{"formula": "SnPtS2Se2", "case": "two-dimensional (2D) nanosheet, biaxial in-plane strain ε = -1.2%", "xc": "rVV10", "remark": "doubtful", "EA [eV]": 5.1}
{"formula": "tetragonal HfCu2Al", "sg": "#99", "case": "in the unit cell of TiCu2Al", "xc": "DFT-PBE", "softest optical mode frequency at q = 0 (negative if unstable) [1/cm]": 133.6}
{"formula": "monoclinic LaYSc2O6", "sg": "#8", "case": "+1% biaxial strain parallel to (001)", "xc": "SevenNet-0 (machine-learned potential)", "strain energy [meV per atom]": 0.680, "half-trace of the in-plane stress tensor (compression negative) [GPa]": 0.793}
{"formula": "rhombohedral Tl2ClBr", "sg": "#166", "xc": "PET-OMat-S (machine-learned potential)", "volume per atom [Å³ per atom]": 37}
{"formula": "tetragonal TiAlC2", "sg": "#123", "xc": "DFT-PBE", "C13 [GPa]": 128.9, "C33 [GPa]": 356.0, "C44 [GPa]": 87.06, "Poisson's ratio (Hill)": 0.281, "isotropic aggregate VP [km/s]": 9.400, "isotropic aggregate VS [km/s]": 5.185}
{"formula": "hexagonal Na2Be3S4", "sg": "#187", "xc": "HSE06@PBE", "computed band gap [eV]": 3.5}
{"formula": "monoclinic Cu2ZnSnSSe3", "sg": "#8", "case": "+1% biaxial strain parallel to (001)", "xc": "PBE+D3", "computed band gap [eV]": 0.0, "observed": "Cu2ZnSn(S0.25Se0.75)4 (alloy, kesterite, I-4): optical gap = 1.1 eV (film, solar cell absorber, S/(S+Se) ratio by EDS, external quantum efficiency)"}
{"formula": "rhombohedral MgMnS2", "sg": "#160", "xc": "SevenNet-0 (machine-learned potential)", "remark": "not the ground state", "softest optical mode frequency at q = 0 (negative if unstable) [1/cm]": 80.68}
{"formula": "orthorhombic TlBiO3", "sg": "#57", "xc": "DFT-PBEsol", "volumetric mass density [g/cm3]": 8.881, "average distance from each atom to its closest neighbor [Å]": 2.119, "a [Å]": 6.265, "unit-cell parameter b [Å]": 10.50, "length of lattice vector c [Å]": 5.243, "⟨dNN⟩ (Bi site, 4-fold coordination) [Å]": 2.038}
{"formula": "monoclinic InGa2Al3As6", "sg": "#6", "xc": "DFT (r2SCAN)", "softest optical mode frequency at q = 0 (negative if unstable) [1/cm]": 50.18}
{"formula": "hcp elemental cadmium", "xc": "SevenNet-0 (machine-learned potential)", "bulk elastic modulus [GPa]": 40, "observed": "bulk modulus = 46.7 GPa (298 K, isothermal)"}
{"formula": "hexagonal TiSn", "sg": "#194", "xc": "DFT-PBEsol", "remark": "without LO-TO splitting", "ω_max(Γ) [1/cm]": 280}
{"formula": "rhombohedral NiI2 (nickel diiodide)", "sg": "#166", "case": "at a pressure of 3 GPa", "xc": "rev-vdW-DF2", "total magnetic moment per atom [μB/atom]": 0.5}
{"formula": "tetragonal PdCoGaAl", "sg": "#99", "case": "at a pressure of 8 GPa", "xc": "DFT-PBEsol", "total magnetic moment per atom [μB/atom]": 0.1}
{"formula": "γ′-AlPt3", "case": "in the unit cell of MnPt3", "xc": "DFT-PBEsol", "DOS near EF (about ±0.2 eV) [states/eV per atom]": 0.655, "mean magnitude of the group velocity on the Fermi surface [10⁵ m/s]": 3.858, "arithmetic mean of the Voigt and Reuss shear moduli [GPa]": 108.1, "isotropic Young's modulus in the Voigt–Reuss–Hill (VRH) scheme [GPa]": 284.1, "C11 [GPa]": 362.7, "C12 [GPa]": 200.7}
{"formula": "trigonal PbSiCSn", "sg": "#156", "xc": "PET-MAD-S 1.6 (machine-learned potential)", "heat of formation [eV atom⁻¹]": 0.8}
{"formula": "SiO2", "sg": "C2", "xc": "WC", "computed band gap [eV]": 6.2, "observed": "SiO2 (phase not stated): band gap = 9.0 eV (300 K)"}
{"formula": "NbS2 (niobium(IV) sulfide)", "case": "two-dimensional (2D) nanosheet, in the unit cell of MoS2", "xc": "DFT-PBEsol", "computed band gap [eV]": 0.0}
{"formula": "Zn2HgSeTe2", "sg": "I-4m2", "case": "on the lattice of Cd2HgSeTe2", "xc": "PBEsol+D3", "arithmetic mean of the Voigt and Reuss shear moduli [GPa]": 16.68, "isotropic Young's modulus in the Voigt–Reuss–Hill (VRH) scheme [GPa]": 41.29, "C11 [GPa]": 51.70, "C12 [GPa]": 9.86, "C13 [GPa]": 18.66, "C33 [GPa]": 38.78}
{"formula": "monoclinic VFeP2S6", "sg": "#5", "case": "+2% biaxial strain parallel to (001)", "xc": "DFT (LDA)", "total magnetic moment per atom [μB/atom]": 0.1}
{"formula": "TmNi2Si2", "sg": "I4/mmm", "xc": "SCAN", "total magnetic moment per atom [μB/atom]": 0.4}
{"formula": "monoclinic Cd3SeTe2", "sg": "#12", "xc": "DFT (r2SCAN)", "a [Å]": 21.92, "unit-cell parameter b [Å]": 4.183, "length of lattice vector c [Å]": 7.339, "volumetric mass density [g/cm3]": 7.023, "average distance from each atom to its closest neighbor [Å]": 2.917, "β angle of the conventional unit cell [deg]": 109.3}
{"formula": "hexagonal KO (dipotassium peroxide)", "sg": "#189", "xc": "DFT-PBE", "remark": "without LO-TO splitting", "ω_max(Γ) [1/cm]": 816, "observed": "KO (Cmce): highest zone-centre phonon = 762 cm⁻¹ (powder, Raman)"}
{"formula": "HfSSe", "case": "sheet", "xc": "hybrid DFT (HSE06)", "computed minimum direct energy gap [eV]": 1.475}
{"formula": "tetragonal Cd2ZnS3", "sg": "#119", "xc": "WC", "computed band gap [eV]": 1.1}
{"formula": "ZnSO4", "sg": "Pnma", "xc": "DFT-PBE", "a [Å]": 8.702, "unit-cell parameter b [Å]": 6.835, "length of lattice vector c [Å]": 4.845, "volumetric mass density [g/cm3]": 3.721, "average distance from each atom to its closest neighbor [Å]": 1.572, "shortest Zn–neighbor distance in the first coordination shell [Å]": 1.990, "observed": "a = 8.604, b = 6.746, c = 4.774 Å (crystal structure refinement, on the paper's own axes), density = 3.883 g/cm³ (zinkosite, 298 K)"}
{"formula": "hexagonal NiAl7", "sg": "#187", "case": "+2.25% biaxial strain parallel to (0001), zero out-of-plane strain", "xc": "EAM (force field)", "remark": "doubtful: it relaxed to a cell whose proportions differ from the given one's by over 8%", "strain energy [meV per atom]": 8.984, "half-trace of the in-plane stress tensor (compression negative) [GPa]": 3.799}
{"formula": "hexagonal SrCuSb", "sg": "#194", "case": "+3% biaxial strain parallel to (0001)", "xc": "DFT (r2SCAN)", "a [Å]": 4.649, "length of lattice vector c [Å]": 8.718, "volumetric mass density [g/cm3]": 5.554, "average distance from each atom to its closest neighbor [Å]": 2.942, "shortest Sb–neighbor distance in the first coordination shell [Å]": 2.684, "distance from antimony to the furthest atom in its first coordination sphere [Å]": 2.684, "observed": "unstrained SrCuSb (P63/mmc): a = 4.52, c = 8.81 Å (single crystal, single-crystal X-ray photographs)"}
{"formula": "NiSiH6", "sg": "P4/mmm", "xc": "rev-vdW-DF2", "volumetric mass density [g/cm3]": 2.279, "average distance from each atom to its closest neighbor [Å]": 1.608, "a [Å]": 3.253, "length of lattice vector c [Å]": 6.393, "H-site bond distance averaged over the first neighbor shell [Å]": 1.618}
{"formula": "cubic strontium hafnium oxide", "xc": "WC", "volume per atom [Å³ per atom]": 14}
{"formula": "monoclinic Si2GeN4", "sg": "#11", "case": "sheared by +3.6% between the [100] and [010] axes", "xc": "WC", "remark": "doubtful", "CBM effective mass [m0]": 0.49}
{"formula": "tetragonal In2CO", "sg": "#123", "xc": "PBE+D4", "remark": "doubtful", "DOS near EF (about ±0.2 eV) [states/eV per atom]": 0.159}